hybrid DFT (HSE06) run on GeRb2Se4Zn (space group P4/nbm, no. 125) finished: density ρ = 4.452 g/cm³, ⟨d_NN⟩ = 2.638 Å, a-axis lattice constant = 8.362 Å, c-axis length = 6.667 Å
rev-vdW-DF2 run on SrScAg2Ga2 (space group P-3m1) finished: ΔH_f = -0.45 eV atom⁻¹
DFT (PBEsol) run on CuPt6Zr (space group P4/mmm, no. 123), at 8 GPa finished: density of electronic states g(E) within roughly 0.2 eV on either side of the Fermi level = 0.815 states/eV per atom
PBEsol+DMFT run on FeO6Pb2Zn (space group R3, no. 146), +3% uniaxial strain along [0001], other dimensions held finished: largest long-lived d-shell local moment in the paramagnetic state = 4.632 μ_B, largest unscreened (instantaneous) d-shell local moment = 4.673 μ_B
hybrid DFT (HSE06) run on orthorhombic AgCNS, -1% uniaxial strain along [001] finished: calculated band-gap energy = 3.59 eV; vs experiment: AgCNS (C2/c): band gap = 3.4 eV (powder, nanostructure, diffuse reflectance)
optB88-vdW run on Pb4Se3Te3Zn2 (space group C2/m, no. 12), at 6 GPa finished: calculated band-gap energy = 0.00 eV
DFT (PBEsol) run on Sc5RuPd4 (space group P4/mmm) finished: elastic stiffness constant C33 = 188.6 GPa, elastic stiffness constant C44 = 51.53 GPa, Poisson's ratio (Voigt–Reuss–Hill average) = 0.330, longitudinal wave speed c_L in a polycrystal = 5.201 km/s, transverse sound velocity v_t of the polycrystalline aggregate = 2.622 km/s, θ_D from elastic constants = 339.9 K
rev-vdW-DF2 run on InGa3Te2Se2 (space group Cm), -2% uniaxial strain along [010] finished: V/N = 28.9 Å^3/atom
hybrid DFT (HSE06) run on Hf4TiSe5Te5 (space group P3m1), +1.5% uniaxial strain along [1-100] finished: density of electronic states g(E) within roughly 0.4 eV on either side of the Fermi level = 0.177 states/eV per atom
EAM (force field) run on Ag9Cu (space group P4/m, no. 83), -1.5% biaxial strain in the (100) plane finished: V/N = 16.5 Å^3/atom
DFT (PBEsol) run on cubic Cl6K2Sn finished: effective mass of electrons = 0.44 mₑ
HSE06+BSE run on CdN2Si (space group I-42d, no. 122), +2.4% biaxial strain in the (001) plane finished: refractive index n at 589 nm with electron-hole interaction = 2.415
DFT (r2SCAN) run on BeCd5S4Te2 (space group P3m1, no. 156) finished: ΔH_f = -0.69 eV atom⁻¹
hybrid DFT (HSE06) run on CrFeH (space group Pmma, no. 51) finished: calculated band-gap energy = 0.00 eV
DFT (PBEsol) run on Rb2Sb2Se3Te (space group P1, no. 1) (remark: without LO-TO splitting) finished: ω_max(Γ) = 220 cm⁻¹
DFT (r2SCAN) run on SrAg4 (space group I4/mmm), -1.6% biaxial strain in the (100) plane finished: density of electronic states g(E) within roughly 0.2 eV on either side of the Fermi level = 0.334 states/eV per atom, elastic strain energy = 1.254 meV per atom, mean in-plane stress σ_∥ (positive = tensile) = -0.674 GPa
OFR2 run on Al2CuHf2Ni3 (space group P3m1, no. 156), at 3 GPa finished: density of electronic states g(E) within roughly 0.2 eV on either side of the Fermi level = 0.399 states/eV per atom
DFT (r2SCAN) run on C2Mg (space group P42/mnm, no. 136), -0.75% biaxial strain in the (110) plane finished: reciprocal of the direction-averaged inverse hole effective mass = 1.407 mₑ, elastic strain energy = 0.991 meV per atom, mean in-plane stress σ_∥ (positive = tensile) = -1.610 GPa
BEEF-vdW run on CdGa3 (space group Cmmm, no. 65), +2% uniaxial strain along [010], other dimensions held (remark: doubtful) finished: Fermi-surface average of v_F = 10.80 10⁵ m/s, elastic strain energy = 1.167 meV per atom
sX-LDA run on CF5NS2 (space group P-1, no. 2), at 4.5 GPa finished: calculated minimum direct band gap = 4.167 eV
hybrid DFT (HSE06) run on LaAs (space group Pm-3m) (remark: doubtful: it includes the strain energy of another functional's geometry) finished: ΔH_f = -1.41 eV atom⁻¹; vs experiment: LaAs (NaCl structure, Fm-3m): formation enthalpy = -73 kcal/mol
rVV10 run on Bi2SbScTe6 (space group Pm, no. 6) finished: ΔH_f = -0.43 eV atom⁻¹
PBEsol+SOC run on BaF6Os (space group R-3m, no. 166) finished: max. atomic spin moment m_s = 1.120 μ_B, maximum absolute site-resolved orbital moment m_orb = 0.426 μ_B
DFT (r2SCAN) run on MoN4Na2Si (space group I-4, no. 82), +4.5% biaxial strain in the (001) plane (remark: doubtful) finished: reciprocal of the direction-averaged inverse hole effective mass = 1.788 mₑ